Simulation summary

Within r2SCAN meta-GGA, SrIn₂ (P6₃/mmc) is found to have an abs. cross section per particle volume (small sphere in water, 400–700 nm) of 12 μm²/μm³ and an abs. cross section per particle volume (small sphere in water, 700–1350 nm) of 1.7 μm²/μm³.

Within r2SCAN+U, BiMnO(PO₄) (P2₁/c) is found to have a Bader volume averaged over Bi sites of 19.7 Å^3, a Bader volume averaged over Mn sites of 10.4 Å^3, a Bader volume averaged over P sites of 2.8 Å^3 and a Bader volume averaged over O sites of 15.0 Å^3.

Y₂ScInS₆ (R3) was studied in r2SCAN meta-GGA, where its Bader volume averaged over Y sites equals 14.8 Å^3, its Bader volume averaged over Sc sites equals 10.3 Å^3, its Bader volume averaged over In sites equals 15.6 Å^3 and its Bader volume averaged over S sites equals 29.9 Å^3.

Mn₂ZrWO₈ (Cmmm) was studied in r2SCAN+U shifted to the HSE06 gap, where its calculated optical absorption onset relative to Eg equals 0.30 eV, its energy at which direct absorption first reaches 10 per micrometre equals 4.11 eV, its direct contribution to the absorption coefficient at 589 nm equals 0.00 per μm and its ideal PCE at 0.5 μm absorber thickness (direct transitions only) equals 4.5 %.

Experimentally, C6H18CoHgN4Sb2Se5 (P-1) has a volume of 12.55 Å³/atom (296 K, diffraction). C₆H₁₈CoHgN₄Sb₂Se₅ (P1̄) was studied in r2SCAN+rVV10, where its cell volume per atom equals 12.3 Å^3/atom.

KVOBr4 (C2) was studied in r2SCAN+rVV10, where its electron band mass equals 3.40 m_0.

Within r2SCAN meta-GGA, TlCuPdF₅ (Imma) is found to have a D(EF) with spin-orbit interaction of 0.14 per eV per atom.

Within r2SCAN+U, Sr₂ZnFeO₆ (Fm3̄m) is found to have a calculated bandgap energy of 0.00 eV.